According to MACE-MPA-0+D3(BJ) (machine-learned potential), Si at the N position (next to 1 In, 2 Sc and 3 Y) in tetragonal Y₂ScInN₄ [I4̄m2] (substituted fraction x = 1/16) has a substitutional energy of 4.73 eV.
At the PBE level, a neutral Sr interstitial in triclinic Ba₂SrSi₆ [P1̄] (36-atom host supercell) shows an electronic density of states near the Fermi level (within about 0.4 eV) of 0.337 states/eV per atom.
According to PBE+D4, a (110)-oriented sphalerite-type CdSe surface (d_slab = 8.7 Å) has an ionisation energy of 5.76 eV. When CdSe (phase not stated) is measured, the ionisation energy is 6.62 eV (single crystal, (110) face, 1x1 surface).
At the SCAN level, a (112̄0)-oriented rhombohedral In₃Ga₂As₃Sb₂ surface [R3m] (d_slab = 4.4 Å) (remark: doubtful: it includes the strain energy of another functional's geometry) shows an E_surf of 0.41 J/m².
According to PBE, Sn at the Ga position (site 2 of 3) in monoclinic Ga₃Nb₃N₈ [Pm] (substituted fraction x = 1/6) has a unit-cell edge length a of 8.221 Å, a b-axis length of 3.352 Å, a length of lattice vector c of 8.279 Å, a ⟨d_NN⟩ (dopant site, 4-fold coordination) of 2.086 Å and a ΔV_atom/V_atom of 1.713 %.
According to HSE06@PBE, a neutral O vacancy (site 8 of 8) in orthorhombic ordered Sn₀.₇₅Ge₀.₂₅O₂ [Pmm2] (24-atom host supercell) has a calculated maximum gap around the Fermi energy of 2.169 eV and a calculated HOMO-LUMO gap of 2.169 eV.
At the PBE+D3(BJ) level, triclinic Nb₃WSe₄S₄ [P1] (remark: doubtful) shows an electronic density of states near the Fermi level (within about 0.4 eV) of 0.554 states/eV per atom.
According to PBEsol, a neutral Ge vacancy (next to 5 Ge, 3 Hf and 2 Ta) in HfTa2Ge6 [C222] (36-atom cell) has an electronic density of states near the Fermi level (within about 0.4 eV) of 0.334 states/eV per atom.
According to PBE+SOC, a (001)-oriented rocksalt YS surface (d_slab = 13.8 Å) has an electronic density of states near the Fermi level (within about 0.2 eV) of 0.413 states/eV per atom.
According to PBE, rhombohedral Co₂Cr₃FeO₈ [R3̄m] (remark: not the ground state) has a net spin moment of 1.14 μB per atom.
At the PBEsol level, rhombohedral Li₂TaNbS₆ [R3] shows a formation enthalpy of -0.96 eV/atom.
According to HSE06@PBE, a (110)-oriented monoclinic GaNbO₄ surface [C2/m] (d_slab = 10.8 Å) has an E_vac − E_CBM of 3.02 eV.
At the HSE06@PBE level, BC2N [Pmm2] shows a calculated maximum gap around the Fermi energy of 2.826 eV and a calculated HOMO-LUMO gap of 2.826 eV. When BC2N (phase not stated) is measured, the band gap is 2.1 eV (indirect, high-resolution EELS).
At the r2SCAN level, hexagonal Pd₆SiGe₂ [P6̄] shows an electronic density of states near the Fermi level (within about 0.4 eV) of 0.207 states/eV per atom.
According to PBEsol, a (111)-oriented cubic Ta surface [Im3̄m] (d_slab = 13.3 Å) has an average nearest-neighbor distance of 2.737 Å, a distance between the top and bottom atomic planes of the slab of 11.75 Å and a shortest interatomic distance of 2.615 Å.
At the LDA level, a (100)-oriented tetragonal GaAl₂As₃ surface [I4̄m2] (d_slab = 4.0 Å) shows a calculated E_g of 1.75 eV.
At the r2SCAN level, Hf4N3 [I4/mmm] shows an electronic density of states near the Fermi level (within about 0.4 eV) of 0.425 states/eV per atom.
At the HSEsol level, monoclinic BiSbTe₃ [P2₁/m] shows a calculated direct band gap of 0.297 eV.
According to PET-OMAD-S (machine-learned potential), orthorhombic Hf₂ScN₃ [Immm] has a formation enthalpy of -2.06 eV/atom.
According to PBE, rhombohedral In₁₅SnSb₁₂As₄ [R3m] has a unit-cell edge length a of 18.52 Å and a length of lattice vector c of 11.31 Å.
At the PBEsol level, a (112̄0)-oriented rhombohedral InBNP surface [R3m] (d_slab = 8.5 Å) shows an ionisation energy of 4.72 eV.
According to PBEsol, a slab cut parallel to the (110) plane of CdTe (thickness ~9 Å, S replacing the outermost Te atoms) has an E_vac − E_CBM of 4.67 eV.
At the PBEsol level, a (110)-oriented tetragonal CoCuAl₂ surface [P4/mmm] (d_slab = 6.1 Å) shows an electronic density of states near the Fermi level (within about 0.2 eV) of 0.579 states/eV per atom and a spin polarisation near the Fermi level of -9.60 %.
According to BLYP, a (100)-oriented monoclinic ordered NaCl₀.₆Br₀.₄ surface [C2/m] (d_slab = 4.5 Å) has an ionisation energy of 6.00 eV.
According to HSE06@PBE, a (112̄0)-oriented rhombohedral YAlO₃ surface [R3̄c] (d_slab = 5.3 Å) has an E_vac − E_CBM of 1.99 eV.
At the WC level, Bi at the Cd position (site 2 of 2) in monoclinic CdAlGaS₄ [P2] (substituted fraction x = 1/4) (remark: doubtful) shows a total spin moment per cell of 0.178 μB and a maximum local spin moment of 0.095 μB.
At the LDA level, tetragonal ordered HgTe₀.₅S₀.₅ [P4̄m2] shows a K_0 of 54 GPa.
According to PBE0@PBE, the (110) surface of cubic CsO4Cl [F-43m] (11.4 Å film) (remark: doubtful: the cells may differ in a second way, such as a distortion that only some of them made, so their differences needn't come from the stated change) has an ionisation energy of 8.50 eV.
According to RPBE, a (110)-oriented zincblende AlN surface (d_slab = 7.8 Å) has a calculated E_g of 2.26 eV. As measured, bulk AlN (zincblende, F-43m) has a band gap of 5.34 eV.
According to PBEsol, Cd at the Zn position (site 2 of 2) in trigonal MgZn₂Se₃ [P3m1] (substituted fraction x = 1/8) has a calculated maximum gap around the Fermi energy of 1.369 eV and a calculated HOMO-LUMO gap of 1.369 eV.
According to PBE+D3, a (100)-oriented rutile SnO₂ surface (d_slab = 7.2 Å) has an ionisation energy of 8.11 eV. Experiment gives SnO2 (P42/mnm) an ionisation energy of 7.9 eV (valence band maximum relative to vacuum).
At the HSE06@PBE level, an atomically thin sheet of orthorhombic ordered GeS₀.₅Se₀.₅ [Pmc2₁] (4-layer-thick film) shows a calculated E_g of 1.32 eV. Experiment gives bulk GeS0.5Se0.5 (alloy, Pnma) a band gap of 1.38 eV (polarised absorption and photoreflectance).